DFT results

According to HSE06, CsRbK2Pt2Te4 [C2] has a mean interatomic distance between rubidium and its 17 nearest neighbouring atoms of 4.135 Å and a mean interatomic distance between cesium and its 17 nearest neighbouring atoms of 4.143 Å. According to HSE06, a (110)-oriented BaSnBi2 surface [#63] (9.0 Å slab) (remark: doubtful: it includes the strain energy of another functional's geometry) has a surface energy γ of 0.45 J m-2. According to r²SCAN, a (100)-oriented Rb2MgHF3 surface [#71] (6.1 Å slab) has a surface energy γ of 0.42 J m-2. According to MS-PBEl, Ba3ZrTa2O9 [P4/mmm] has a DOS near EF (about ±0.4 eV) of 0.189 states/eV per atom. According to GGA-PBEsol, a (010)-oriented Ba2GeBi2 surface [#12] (9.2 Å slab) has a calculated energy band gap of 0.00 eV. According to TM, a (110)-oriented SrPtAs surface [#109] (13.6 Å slab) (remark: doubtful: it includes the strain energy of another functional's geometry) has a surface energy γ of 0.96 J m-2. At the HSE06 level, a Lu dopant on a La site (Lu_La) (15-fold site) in La3Cu [#62] (1 of 24 replaced) shows a DOS near EF (about ±0.4 eV) of 0.945 states/eV per atom. At the r2SCAN+rVV10 level, a neutral Hf-on-Co antisite defect (Hf_Co) (site 2 of 3) in Hf3FeCo2 [#164] (periodic cell with 36 atoms) shows a DOS near EF (about ±0.4 eV) of 0.530 states/eV per atom, a spin polarization around the Fermi energy of 39.55 %, a M_tot per cell of 13.75 Bohr magnetons and a largest on-site spin moment of 1.323 Bohr magnetons. At the GGA-PBEsol level, V2GaC [#160] shows an a-axis length of 2.895 Å, a cell parameter along the c axis of 19.29 Å, a calculated density of 6.532 g/cm³, an average nearest-neighbor distance of 2.173 Å and a shortest interatomic distance d_min of 2.002 Å. As measured, V2GaC (P63/mmc) has a density of 6.39 g/cm³ (theoretical density from lattice parameters). According to GGA-PBEsol, BaCo2Ga3 [#63] has a DOS near EF (about ±0.4 eV) of 0.768 states/eV per atom. At the SevenNet-0 (machine-learned potential) level, RhPt3Pd3 [#148] shows a bulk elastic modulus of 200 GPa. According to r²SCAN, a neutral Co vacancy (V_Co) in ZrCoPt2 [#123] (32-atom supercell, elemental reference states) has an energy of formation of 0.86 eV. According to GGA-PBEsol, a (0001)-oriented Nb4V2Mo3 surface [#164] (16.3 Å slab) has a surface energy γ of 3.17 J m-2. According to SevenNet-0 (machine-learned potential), ZrIrSi [#62] has an average volume per atom of 16.3 A^3/atom. At the r²SCAN level, an In dopant on a Si site (In_Si) in CsCl-type ruthenium monosilicide (1 of 16 replaced) shows an a-axis length of 2.933 Å, an average nearest-neighbor distance at the 8-coordinate dopant site of 2.631 Å and a change in cell volume per atom of 1.972 %. At the r2SCAN+D3(BJ)-ATM level, Mg2Zn3O5 [#5] shows an average volume per atom of 11.7 A^3/atom. At the HSE06 level, a (100)-oriented MgCdZn3Te5 surface [#44] (6.6 Å slab) shows a surface energy γ of 0.30 J m-2. At the SCAN+rVV10 level, a neutral Ru vacancy (V_Ru) in Sc4RuInGa2 [#166] (32-atom supercell, elemental reference states) (remark: doubtful: it includes the strain energy of another functional's geometry) shows an energy of formation of 1.62 eV. According to GGA-PBEsol, NiBiTe [#31] has an average volume per atom of 22.6 A^3/atom. According to GGA-PBEsol, a neutral Se vacancy (V_Se) in pyrite-type ruthenium diselenide (24-site supercell, μ_Se at the Se-rich limit) has an energy of formation of 3.97 eV. At the HSE06 level, an As dopant on a Cu site (As_Cu) in NiAs-type SnCu (1 of 16 replaced) shows a DOS near EF (about ±0.4 eV) of 0.308 states/eV per atom. According to BLYP, a Sc dopant on a Hf site (Sc_Hf) in K2PtCl6-type rubidium hafnium chloride (1 of 4 replaced) (remark: doubtful) has a M_tot per cell of 0.403 Bohr magnetons and a largest on-site spin moment of 0.048 Bohr magnetons. At the GGA-PBEsol level, Heusler TaCo2Al shows a DOS near EF (about ±0.4 eV) of 0.535 states/eV per atom, a spin polarization around the Fermi energy of -0.54 % and a largest on-site spin moment of 0.994 Bohr magnetons. In experiments on it, the ordered moment is 0.75 μB (for Co). At the r²SCAN level, a Hf dopant on a Ti site (Hf_Ti) in TiAu2 [#139] (1 of 9 replaced) shows a substitution energy of -0.39 eV. According to MACE-MPA-0 (machine-learned potential), a (311)-oriented CaF2-type nickel disilicide surface (4.9 Å slab) has a surface energy γ of 1.42 J m-2. At the LDA level, a neutral In vacancy (V_In) in InAlSb2 [#115] (periodic cell with 32 atoms) (remark: doubtful) shows a M_tot per cell of 0.003 Bohr magnetons and a largest on-site spin moment of 0.000 Bohr magnetons. According to optB88-vdW, an atomically thin sheet of NbSn3S8 [#12] (2 monolayers) (remark: doubtful: the cells may differ in a second way, such as a distortion that only some of them made, so their differences needn't come from the stated change) has a WF of 6.18 eV. According to r²SCAN, a K dopant on a Sr site (K_Sr) in LiSr2RuO6 [#14] (1 of 8 replaced) has a DOS near EF (about ±0.4 eV) of 0.350 states/eV per atom, a spin polarization around the Fermi energy of 57.52 %, a M_tot per cell of 2.914 Bohr magnetons and a largest on-site spin moment of 0.459 Bohr magnetons. At the GGA-PBEsol level, Cs2K3CuBi2 [#160] shows a longitudinal sound speed in the polycrystalline material of 2.231 km/s, a transverse sound velocity vt of the polycrystalline aggregate of 1.171 km/s and a Debye temperature derived from elastic moduli of 114.7 K. At the PBE0-1/3 level, a neutral Mg vacancy (V_Mg) in MgCd3S2Se2 [#160] (periodic cell with 32 atoms) shows a calculated largest energy gap near the Fermi level of 1.785 eV, a calculated E_gap (HOMO-LUMO) of 0.920 eV, a M_tot per cell of 2 Bohr magnetons and a largest on-site spin moment of 0.456 Bohr magnetons. According to GGA-PBEsol, a vanadium dopant on a Nb site (site 1 of 3) in Nb10Ga6C [#162] (1 of 30 replaced) has a DOS near EF (about ±0.4 eV) of 0.576 states/eV per atom. According to GGA-PBEsol, a (10-10)-oriented MAX-phase Ti2GaC surface (13.2 Å slab) has a WF of 3.81 eV.